Computed values

[HISS] cesium ytterbium cobalt sulfide (CsYbCoS3) (Cmcm): maximum local spin moment = 2.339 μ_B
[TM] cubic K2GeF6 (remark: doubtful: it includes the strain energy of another functional's geometry): ΔH_f = -2.83 eV/atom; vs experiment: K2GeF6 (P-3m1): formation enthalpy = -2603 kJ/mol (at 298 K, by solution calorimetry)
[r2SCAN+rVV10] Ge2 Sb3 Sc1 Te8 (Cm), 2D slab, 2-layer: cleaving energy = 0.35 J m-2
[r2SCAN+rVV10] magnesium cadmium zinc oxide (Mg3CdZn4O8) (P3m1), neutral Mg vacancy (VMg) (site 1 of 3), periodic cell with 48 atoms (remark: doubtful: the moment doesn't fit the electron count, so bands are partly filled on this k-mesh): net spin magnetic moment per cell = 1.694 μ_B, maximum local spin moment = 0.311 μ_B